Simulation summary

PBE run on ZrN (Immm) finished: volume = 12 Å³ per atom; vs experimental value: ZrN (Fm-3m): volume 11.99 Å³/atom (diffraction)
PBE run on TiVGe2Si2 (F222) finished: volume = 14 Å³ per atom
PBEsol+D3(BJ) run on Mg3SbAs (Cmme) finished: volume = 25 Å³ per atom
SevenNet-0 (machine-learned potential) run on NbHfC₂ (P4/mmm) finished: volume = 12 Å³ per atom
r2SCAN run on Mg3ZnO4 (R-3m) finished: volume = 9 Å³ per atom
optB88-vdW run on 1T-TiSe₂ (P3̄m1) finished: volume = 22 Å³ per atom; vs experimental value: volume 21.60 Å³/atom (diffraction)
PBEsol run on Zn₅SeTe₄ (I4̄) finished: volume = 27 Å³ per atom
PET-MAD-S 1.6+D3(BJ) (machine-learned potential) run on GaIn₅Se₆ (Cm) finished: volume = 28 Å³ per atom
PBEsol run on In₃NiPd (P3m1) finished: volume = 18 Å³ per atom
r2SCAN run on GaInCdSe₄ (I4̄) finished: volume = 27 Å³ per atom
revPBE+D3 run on MgGeO₃ ilmenite finished: volume = 10 Å³ per atom; vs experimental value: volume 9.67 Å³/atom (diffraction)
LDA run on RuSrBaO₄ (I4mm) finished: volume = 14 Å³ per atom
PBE run on Zr₄O₄Te₃S (R3) finished: volume = 18 Å³ per atom
SevenNet-0 (machine-learned potential) run on SnSi₃ (P3m1) finished: volume = 24 Å³ per atom
SevenNet-l3i5 (machine-learned potential) run on AlGa₂ScIn₂N₆ (Cm) finished: volume = 13 Å³ per atom
PBEsol run on Zn₅CdO₆ (R3) finished: volume = 12 Å³ per atom
PBEsol run on Ga₄AlScY₂N₈ (C2/m) finished: volume = 11 Å³ per atom
PET-OMAD-S (machine-learned potential) run on ZnHg₃Se₂Te₂ (Cm) finished: volume = 30 Å³ per atom
PET-OMat-S (machine-learned potential) run on VNbO5 (P2/m) finished: volume = 17 Å³ per atom
r2SCAN run on α-WO₃ (P4/nmm) finished: volume = 14 Å³ per atom; vs experimental value: volume 13.83 Å³/atom (diffraction)
SevenNet-l3i5 (machine-learned potential) run on wurtzite SiC finished: volume = 11 Å³ per atom; vs experimental value: volume 10.34 Å³/atom (diffraction)
LDA run on SnGe₂N₄ (P2₁/m) finished: volume = 13 Å³ per atom
PBE run on double perovskite ReCoSr₂O₆ (remark: not the ground state) finished: volume = 12 Å³ per atom; vs experimental value: volume 12.30 Å³/atom (diffraction)
PBEsol run on AlInSe₃ (R3c) finished: volume = 23 Å³ per atom
PBEsol run on Sn₄Ni (Ccce) finished: volume = 22 Å³ per atom
PBEsol run on ThOSe (P4/nmm) finished: volume = 19 Å³ per atom; vs experimental value: volume 19.10 Å³/atom (diffraction)
PBEsol run on GaIn₂As₃ (I4̄m2) finished: volume = 26 Å³ per atom
r2SCAN run on RhNb (P4/mmm) finished: volume = 16 Å³ per atom; vs experimental value: volume 15.38 Å³/atom (diffraction)
r2SCAN run on TaVSi4 (F222) finished: volume = 14 Å³ per atom
PBE run on CuAu-type PtNi finished: volume = 13 Å³ per atom
PBEsol run on Mo finished: volume = 15 Å³ per atom; vs experimental value: volume 15.57 Å³/atom (diffraction)
PBEsol run on cubic RuSe₂ finished: volume = 17 Å³ per atom; vs experimental value: volume 17.41 Å³/atom (diffraction)